Simulation summary

Q: What does PET-MAD-S 1.6 (machine-learned potential) give for SrHfCu$_{2}$Sb$_{4}$ in P4mm, #99 (remark: without LO-TO splitting)?
A: The highest Γ-point phonon frequency is 183 cm^-1.

Task: estimate the PET-MAD-S 1.6 (machine-learned potential) result for TiGe$_{2}$ in I4/mmm, #139.
Answer: volume per atom 15.9 Å³/atom
Experimentally, TiGe2 (Fddd) has a volume of 15.97 Å³/atom (diffraction).

Q: What does r²SCAN give for Cs$_{3}$AuSe in P6$_{3}$/mmc, #194 (at the lattice parameters of Cs$_{3}$AuS)?
A: The mean distance to the closest neighbouring atom is 3.488 Å and the avg. NN distance at the Se site (6 neighbors) is 3.320 Å.

Task: estimate the SevenNet-l3i5 (machine-learned potential) result for PbGe4 in I-4m2 (+3.6% biaxial strain in the (001) plane, other dimensions held).
Answer: strain energy per atom 22.28 meV/atom and average in-plane stress (tensile positive) 3.328 GPa

Task: estimate the CHGNet 0.3.0+D3(BJ) (machine-learned potential) result for zincblende Si$_{0.5}$Ge$_{0.5}$ (under an applied pressure of 6 GPa).
Answer: volume per atom 20.2 Å³/atom

Task: estimate the HSE06@PBE result for GeSiO4 in P-421m (-1.2% biaxial strain in the (001) plane).
Answer: calculated direct band gap 5.124 eV

Q: What does GGA-PBEsol give for ordered CdSe$_{0.25}$Te$_{0.75}$ in P-4m2, #115 (at the lattice parameters of Hg$_{4}$SeTe$_{3}$)?
A: The mean distance to the closest neighbouring atom is 2.768 Å and the avg. NN distance at the Cd site (4 neighbors) is 2.784 Å.

Task: estimate the GGA-PBE result for hexagonal CdTe (-1% (11-20) biaxial strain).
Answer: calculated direct band gap 0.881 eV
Experimentally, CdTe (wurtzite, P63mc) has a band gap of 1.53 eV (nanostructure, micro-photoluminescence).

Task: estimate the PBE+D3 result for ordered ZnSe$_{0.25}$Te$_{0.75}$ in P-4m2, #115.
Answer: m$_{e}$* 0.08 m_0

Q: What does HSE06@PBE give for SrCaBr4 in P4/nmm (on the lattice of SrPbBr4)?
A: The calculated direct band gap is 4.216 eV.

Q: What does GGA-PBEsol give for Co4NiSi10 in R-3m?
A: The volume per atom is 12.6 Å³/atom.

Task: estimate the PET-OMat-S (machine-learned potential) result for B3 AlSb (at the lattice parameters of GaSb).
Answer: polycrystalline shear modulus in the Voigt-Reuss-Hill approximation 28.19 GPa, Hill-averaged Young's modulus 71.35 GPa, elastic stiffness constant C$_{11}$ 76.35 GPa, elastic stiffness constant C$_{12}$ 37.93 GPa, elastic stiffness constant C$_{44}$ 36.45 GPa and isotropic Poisson ratio (VRH) 0.266
When unstrained AlSb (F-43m) is measured, the shear modulus is 31.9 GPa and the Young's modulus is 83 GPa (polycrystal, 298 K). When unstrained AlSb (cubic ZnS structure, F-43m) is measured, the C11 is 89.4 GPa. When unstrained AlSb (cubic, F-43m) is measured, the C12 is 43.4 GPa. When unstrained AlSb (sphalerite, F-43m) is measured, the C44 is 41.55 GPa (300 K, ultrasonic wave propagation). When unstrained AlSb (zincblende, F-43m) is measured, the Poisson's ratio is 0.33.

Task: estimate the HSE06@PBE result for ordered Mg$_{0.375}$Cd$_{0.125}$Zn$_{0.5}$O in Pm, #6.
Answer: calculated direct band gap 2.837 eV

Q: What does GGA-PBEsol give for rutile-type MnF$_{2}$ (under biaxial strain of +3.6% in the (001) plane, other dimensions fixed) (remark: not the ground state)?
A: The maximum local spin moment is 4.486 μ_B, the strain energy per atom is 16.75 meV/atom and the average in-plane stress (tensile positive) is 5.443 GPa.
When unstrained MnF2 (rutile, P42/mnm) is measured, the ordered moment is 5.04 μB (single crystal, for Mn, high-energy nonresonant magnetic x-ray diffraction).

Q: What does MACE-MPA-0 (machine-learned potential) give for ZrSnSi2O8 in Pm?
A: The polycrystalline shear modulus in the Voigt-Reuss-Hill approximation is 112.1 GPa, the Hill-averaged Young's modulus is 286.4 GPa, the isotropic Poisson ratio (VRH) is 0.278, the longitudinal sound velocity v$_{l}$ (polycrystalline) is 8.333 km s⁻¹, the polycrystalline transverse sound velocity is 4.622 km s⁻¹ and the Debye temperature Θ$_{D}$ from the average sound velocity is 702.3 K.

Task: estimate the GGA-PBEsol result for CuMg in Pm-3m (+2.25% shear strain between [001] and [110]).
Answer: lowest zone-centre optic mode frequency (negative when imaginary) 233.3 cm^-1